DFT results

With LDA, we obtain for a 2D sheet of CrAsSe$_4$ (space group P2/m, no. 10) (1L nanosheet) a density of states within about 0.2 eV of the Fermi energy of 0.511 states/eV per atom, a spin polarisation near the Fermi level of 30.09 % and a highest spin moment of any atom of 2.249 μ_B.
With LDA, we obtain for SnGe$_5$C$_6$ (space group P31m, no. 157) an atomic volume of 12.3 Å³ per atom.
With PBE+D3(BJ), we obtain for a sheet of Sb2SSeTe (space group R3m) (2 layers) an energy of cleavage of 0.42 J m⁻².
Calculations on the (11-20) surface of CdMnS2 (space group R3m) (6.1 Å film) with HSE06 (remark: not the ground state) yield a highest spin moment of any atom of 4.473 μ_B.
Calculations on InGaSe2 (space group P-3m1) with rev-vdW-DF2 (remark: doubtful: the gap is so narrow that the bands may be inverted) yield a directionally averaged hole effective mass (harmonic mean) of 0.105 m₀.
With PBEsol, we obtain for Lu$_2$Si$_4$TaNbO$_{16}$ (space group P$\bar{4}$m2, no. 115) a directionally averaged hole effective mass (harmonic mean) of 2.422 m₀, a Voigt–Reuss–Hill shear modulus of 105.1 GPa, a Young's modulus (Voigt–Reuss–Hill average) of 272.5 GPa, a maximum zone-centre vibrational frequency of the computational cell of 1079 cm⁻¹, a ΔH$_{mix}$ relative to LuSi$_2$NbO$_8$ (I$\bar{4}$m2) and LuSi$_2$TaO$_8$ (I$\bar{4}$m2) of -0.002 meV atom⁻¹ and an isotropic Poisson ratio (VRH) of 0.297.
With r2SCAN+D4, we obtain for a 2D sheet of CaAsTe$_3$ (space group R$\bar{3}$, no. 148) (2-layer-thick film) an energy of cleavage of 0.20 J m⁻².
In experiments on InSe (layered, R3m), the electron affinity is 4.45 eV (few layers). With PBE+D3(BJ), we obtain for a 2D sheet of γ-InSe (3-layer-thick film) a CBM depth below vacuum of 4.70 eV.
Calculations on Cu substituting for Mg (site 1 of 3) in Mg5Zn2O7 (space group C2/m) (20% Cu) with PBE+U+D3 (remark: doubtful) yield a calculated largest energy gap near the Fermi level of 1.237 eV.
With revTPSS, we obtain for SnCa$_4$Sr$_4$Ge$_3$ (space group Pm, no. 6) (remark: doubtful: it includes the strain energy of another functional's geometry) an E$_f$ of -0.68 eV per atom.
With PET-OMAD-S (machine-learned potential), we obtain for the (110) surface of L10 PtZn (space group P4/mmm) (10.2 Å film) a surface formation energy of 1.70 J m⁻².
Calculations on Al$_2$Ni (space group P$\bar{3}$m1, no. 164) with LDA yield a density of states within about 0.4 eV of the Fermi energy of 0.442 states/eV per atom.
With PBEsol, we obtain for AlGa$_2$N$_3$(11$\bar{2}$0) surface (space group P3m1, no. 156) (d$_{slab}$ = 9.5 Å) a CBM depth below vacuum of 3.88 eV.
With LDA, we obtain for V substituting for Ti in pre-perovskite PbTiO3 (space group I4/m) (25% V) a calculated largest energy gap near the Fermi level of 1.651 eV and a calculated HOMO-LUMO energy gap ΔE$_{HL}$ of 0.000 eV.
Calculations on the (11-20) surface of Ga5As4Sb (space group R3m) (6.2 Å film) with PBEsol yield a CBM depth below vacuum of 4.59 eV.
Calculations on a P substitutional on O (4-fold site) in orthorhombic InLaO$_3$ (space group Pnma, no. 62) (4.17% P-doped) with PBE yield a unit-cell parameter a of 6.015 Å, a length of lattice vector b of 8.554 Å, a c-axis length of 5.820 Å, an average of the 4 shortest interatomic distances from the doping site of 2.647 Å and a volumetric strain based on volume per atom of 3.435 %.